DFT results

r²SCAN gives Ta$_{2}$TiWCo$_{8}$ (P$\bar{4}$m2) (at 4 gigapascals) a volume per atom of 12.4 Å^3/atom. PBEsol gives Ag$_{5}$Cu$_{3}$ (P2/m) a volume per atom of 14.7 Å^3/atom. r²SCAN predicts that VRu$_{2}$Ga (Pm$\bar{3}$m) has a volume per atom of 13.4 Å^3/atom. r²SCAN gives Cs2CuF4 (I4/mmm) a volume per atom of 18.9 Å^3/atom. vdW-DF3-opt2 predicts that Pd$_{7}$Cu (I4/mmm) has a volume per atom of 14.6 Å^3/atom. HSE06+D3 gives CdPO$_{2}$F (P2$_{1}$/m) a volume per atom of 14.3 Å^3/atom. r²SCAN gives Cs2AuBi (Cmcm) (-1.5% biaxial strain in the (100) plane) a volume per atom of 43.7 Å^3/atom. PBEsol predicts that NbNiNO (P4/nmm) has a volume per atom of 9.2 Å^3/atom. PET-OMAD-S+D3(BJ) (machine-learned potential) gives ordered Cs$_{0.25}$Rb$_{0.25}$K$_{0.5}$SrBi (I4mm) ((001) biaxial strain, ε = -1.6%) a volume per atom of 42.0 Å^3/atom. HSE06 predicts that La$_{2}$Cu$_{2}$O$_{5}$ (Pbam) ((001) biaxial strain, ε = +2.4%) has a volume per atom of 12.8 Å^3/atom. When unstrained La2Cu2O5 (Pbam) is measured, the volume is 12.44 Å³/atom (10 K, diffraction). SevenNet-l3i5 (machine-learned potential) gives Zr$_{6}$PtSe$_{2}$ (P$\bar{6}$2m) a volume per atom of 20.4 Å^3/atom. SevenNet-0 (machine-learned potential) predicts that Pt2Ag (Cmmm) has a volume per atom of 16.3 Å^3/atom. HSE06 gives ordered Hf$_{0.5}$Zr$_{0.5}$Fe$_{2}$ (F$\bar{4}$3m) a volume per atom of 15.5 Å^3/atom. HSE06 gives γ-TaNO a volume per atom of 13.4 Å^3/atom. In the lab, it shows a volume of 13.51 Å³/atom (diffraction). PBEsol gives LaCrN2 (P3121) a volume per atom of 14.0 Å^3/atom. PBEsol gives Nb$_{2}$CN (P$\bar{3}$m1) ((10$\bar{1}$0) biaxial strain, ε = +1.5%) a volume per atom of 10.9 Å^3/atom. r²SCAN gives V$_{2}$CoIrSi$_{2}$ (P$\bar{4}$m2) (uniaxially strained by -1% along [110]) a volume per atom of 14.3 Å^3/atom. EAM (force field) predicts that Au$_{5}$Pt (P$\bar{6}$2m) has a volume per atom of 16.7 Å^3/atom. PBEsol predicts that TlFeSe$_{2}$ (C2/m) (uniaxially strained by -2% along [010]) (remark: not the ground state; doubtful) has a volume per atom of 22.8 Å^3/atom. As measured, unstrained TlFeSe2 (C2/m) has a volume of 25.75 Å³/atom (diffraction). r2SCAN+D3(BJ) gives C$_{2}$N$_{2}$Te$_{3}$ (Pnma) ((100) biaxial strain, ε = +3.6%) a volume per atom of 26.7 Å^3/atom. r²SCAN predicts that AlH3 (R-3c) (at 10 GPa) has a volume per atom of 6.9 Å^3/atom. Experimentally, AlH3 (Pnnm) at ambient pressure has a volume of 9.52 Å³/atom (293 K, diffraction). r²SCAN predicts that Au6CdAs (Pmm2) has a volume per atom of 18.0 Å^3/atom. PBEsol gives O3-LiNiO$_{2}$ a volume per atom of 8.2 Å^3/atom. PBEsol gives CsRbNaAs (P6$_{3}$mc) (at 1 gigapascals) a volume per atom of 34.6 Å^3/atom.